Simulation summary

Formula	Space group	Case	Method	Remark	Result	measured
rhombohedral ordered Ge0.7Si0.3	R3m, No. 160	under biaxial strain of +1.6% in the (11-20) plane	Tersoff (force field)	-	lowest optical phonon at the zone centre (negative if imaginary) 65.43 cm⁻¹	-
YVO4	I41/amd	-	HLE17	-	calculated smallest direct gap 2.967 eV	band gap = 3.8 eV (zircon, single crystal, optical absorption and reflectance)
ScGeSbTe4	R3m	-	rVV10	-	formation energy -0.49 eV/atom	-
orthorhombic AlMoO4	Cmmm, No. 65	-	PBEsol	-	formation energy -2.43 eV/atom	-
hexagonal ordered Ba0.5Ca0.5Se	P6_3/mmc, No. 194	using the BaCaS2 cell parameters	LDA	-	lowest optical phonon at the zone centre (negative if imaginary) 70.90 cm⁻¹	-
tetragonal AlB4N5	I-4m2, No. 119	-2% uniaxial strain parallel to [110]	r2SCAN	-	mean transverse strain 0.478 %	-
tetragonal Pt2FeCo	I-4m2, No. 119	-	HSE06	not the ground state	lowest optical phonon at the zone centre (negative if imaginary) 116.4 cm⁻¹	-
orthorhombic AgSrSi3	Fmm2, No. 42	-	optB86b-vdW	-	density of states within about 0.4 eV of the Fermi level 0.260 states/eV per atom	-
orthorhombic MoGe	Cmcm, No. 63	-	mBEEF	-	volume 15.0 Å³/atom	-
cubic titanium(IV) sulfide	-	+2.25% shear deformation between [110] and [001]	HSE06	-	calculated band gap 0.00 eV	unstrained TiS2 (C6, P-3m1): optical gap = 0.7 eV (298 K, Ti1+xS2, x near 0)
tetragonal ordered Rb0.5K1.5S	P-4m2, No. 115	using the CsK3S2 cell parameters	GAM	without LO-TO splitting	highest zone-center phonon frequency 167 cm-1	-
Sr4As2BrI	R-3m	-	PBEsol	-	elastic Debye temperature 209.5 K	-
tetragonal magnesium boron nitride	P4/mmm, No. 123	under biaxial strain of -1% in the (001) plane	r2SCAN	-	volume 10.4 Å³/atom	unstrained Mg3BN3 (P63/mmc): volume = 12.46 Å³/atom (diffraction)
orthorhombic Ta2ZrNbN4	Pmm2, No. 25	-	r2SCAN	-	volume 10.9 Å³/atom	-
trigonal Hg5CdS4Te2	P3m1, No. 156	-	PET-MAD-S 1.6+D3(BJ) (machine-learned potential)	-	volume 28.4 Å³/atom	-
orthorhombic ordered InP0.5As0.5	Pmn2_1, No. 31	-	MS-B86bl	-	volume 27.6 Å³/atom	-
Pb3SSe2	C2/c	-	PBEsol	-	formation energy -0.54 eV/atom	-
trigonal Bi4Mg5Ca	P-3m1, No. 164	-	HSEsol	-	calculated smallest direct gap 0.600 eV	-
triclinic ZnAgKSeS	P-1, No. 2	using the KAgCdSeS cell parameters	r2SCAN	-	mean electronic relative permittivity 4.481; long-wavelength refractive index (mean over directions) 2.117	-
B2 IrY	-	-	LDA	-	volume 18.9 Å³/atom	volume = 19.65 Å³/atom (diffraction)
half-Heusler PbAuSc	-	-	PET-MAD-S 1.6 (machine-learned potential)	-	longitudinal speed of sound in a polycrystal 3.478 km/s; transverse speed of sound in a polycrystal 1.778 km/s; elastic Debye temperature 206.2 K	-
monoclinic potassium peroxide	C2/m, No. 12	-	r2SCAN	-	volume 19.4 Å³/atom	KO (Cmce): volume = 19.10 Å³/atom (diffraction)
trigonal TiBaAs2O8	P-3m1, No. 164	-	PBEsol	-	calculated smallest direct gap 2.570 eV	-
In3AlP3Sb	R3m	+2.25% shear strain between [0001] and [11-20]	PBEsol	-	energy relative to the unstrained cell 1.021 meV/atom; shear stress 0.561 GPa	-
tetragonal ZnBeSe2	I-42d, No. 122	-	r2SCAN	-	density 4.870 g/cm³; mean distance to the nearest neighbour 2.298 Å; lattice constant a 5.436 Å; lattice constant c 10.72 Å; mean distance from the Se site to its 2 nearest neighbours 2.249 Å	-
rhombohedral ordered SnS0.5Te0.5	R-3m, No. 166	P = 2 GPa	r2SCAN+rVV10	without LO-TO splitting	highest zone-center phonon frequency 168 cm-1	-
MnP-type nickel germanide	-	-3% equibiaxial strain in (001), other strain components zero	HSE06	-	lowest optical phonon at the zone centre (negative if imaginary) 115.5 cm⁻¹	-
trigonal Sc3Sb2Te	P-3m1, No. 164	-	HSE12	-	calculated band gap 0.00 eV	-
monoclinic CdPb2S2Se	Cm, No. 8	under biaxial strain of +1% in the (001) plane	mBEEF	-	calculated band gap 1.65 eV	-
tetragonal MgNiGe	P4/nmm, No. 129	-	r2SCAN	-	density 5.535 g/cm³; mean distance to the nearest neighbour 2.515 Å; lattice constant a 3.921 Å; lattice constant c 6.075 Å; mean distance from the Mg site to its 10 nearest neighbours 2.838 Å	-
rhombohedral WMo2B6	R-3m, No. 166	-	rMS-RPBEl	-	formation energy -0.20 eV/atom	-
TiTa2W3	P2/m	-	PBEsol	-	bulk modulus 244 GPa	-